First-principles data

LiGe2As3 (Cc) was studied in r²SCAN+D4, where its ΔHf equals -0.2 eV per atom.

KAlGeO4 (I-4) was studied in r2SCAN meta-GGA, where its ΔHf equals -2.4 eV per atom.

Within r²SCAN+rVV10, TlCuI₂ (I4/mcm) is found to have a ΔHf of -0.4 eV per atom.

ReRh₂ (Cmcm) was studied in r2SCAN meta-GGA, where its ΔHf equals -0.2 eV per atom.

Within r2SCAN meta-GGA, YPd₂ (I4/mmm) is found to have a ΔHf of -0.8 eV per atom.

RaPdTl (P-62m) was studied in r2SCAN meta-GGA, where its ΔHf equals -0.5 eV per atom.

Within r²SCAN+rVV10, CaSnN₂ (R3̄m) is found to have a ΔHf of -0.7 eV per atom.

CeNd₂TiO₇ (Cmc2₁) was studied in r2SCAN meta-GGA, where its ΔHf equals -3.6 eV per atom.

Ga(NH2)F2 (C2221) was studied in HSE06+D3, where its ΔHf equals -1.5 eV per atom.

AcGaO₃ (Cmcm) was studied in HSE06 hybrid DFT, where its ΔHf equals -2.7 eV per atom.

Within r²SCAN+rVV10, AuSi3P3 (R3m) is found to have a ΔHf of -0.1 eV per atom.

Within r2SCAN meta-GGA, BaSrBe₄P₄ (P4/mmm) is found to have a ΔHf of -0.8 eV per atom.

Within r²SCAN+rVV10, KBiHgSe₃ (Cmcm) is found to have a ΔHf of -0.7 eV per atom.

Mg₃Pd₃SnSb₂ (I4̄m2) was studied in r2SCAN meta-GGA, where its ΔHf equals -0.6 eV per atom.

Within r²SCAN+rVV10, Sr2As (R-3m) is found to have a ΔHf of -1.0 eV per atom.

PdAu₄ (I4/m) was studied in r2SCAN meta-GGA, where its ΔHf equals -0.1 eV per atom.

ErIrSn (P6̄2m) was studied in r2SCAN meta-GGA, where its ΔHf equals -0.9 eV per atom.

Within r²SCAN+rVV10, CH₃Cl (Cmc2₁) is found to have a ΔHf of -0.3 eV per atom.

Within r2SCAN meta-GGA, MnFeCoGe (F4̄3m) is found to have a ΔHf of -0.1 eV per atom.

LaCuO₃ (Pm3̄m) was studied in r²SCAN+rVV10, where its ΔHf equals -2.3 eV per atom.

KCu8Se8 (I4/mmm) was studied in r²SCAN+rVV10, where its ΔHf equals -0.3 eV per atom.

Within r2SCAN meta-GGA, β-SbO₂ is found to have a ΔHf of -1.5 eV per atom. Experimentally, SbO2 (Pna21) has a formation enthalpy of -453.6 kJ/mol (298 K, Kubaschewski thermochemical tables).

Within r²SCAN+rVV10, Hg₃SnF₆ (C2/m) is found to have a ΔHf of -2.0 eV per atom.

KMn₂SbSe (Cmcm) was studied in r²SCAN+rVV10, where its ΔHf equals -0.8 eV per atom.

Within r²SCAN+rVV10, Al₃CrO₄(OH)₄ (R3m) is found to have a ΔHf of -2.4 eV per atom.

CdZr(BO₃)₂ (R32) was studied in r²SCAN+rVV10, where its ΔHf equals -2.7 eV per atom.

Within r2SCAN meta-GGA, Cs₃AuPb₄ (Pmmn) is found to have a ΔHf of -0.4 eV per atom.

Within r2SCAN meta-GGA, Sn₂(BF₄)F₃ (C2/c) is found to have a ΔHf of -2.7 eV per atom.

Within r2SCAN meta-GGA, La4BC5 (P2/m) is found to have a ΔHf of -0.4 eV per atom.

Ti₃Tc₂C₄ (R3̄m) was studied in r2SCAN meta-GGA, where its ΔHf equals -0.6 eV per atom.

Within r²SCAN+rVV10, NdYSbTe₃ (Pm) is found to have a ΔHf of -1.4 eV per atom.

ScPdAs (P6₃mc) was studied in r²SCAN+rVV10, where its ΔHf equals -1.1 eV per atom.